Computed values

Q: What does HSE give for Ta4FeP (P4/mcc, #124)?
A: The computed band-gap energy is 0.0 eV.

Q: What does HSE give for Ta3Te (Pm-3n, #223)?
A: The computed band-gap energy is 0.0 eV.

Q: What does rSCAN give for Ru2SiGe (Fm-3m) (1 + 1 superlattice)?
A: The computed band-gap energy is 0.0 eV.
In the lab, RuSi0.5Ge0.5 (alloy, P213) shows a band gap of 0.2 eV (electrical transport).

Q: What does WC give for zircon-type ScPO4?
A: The computed band-gap energy is 4.6 eV.
When it is measured, the optical gap is 7.0 eV (single crystal, excitonic).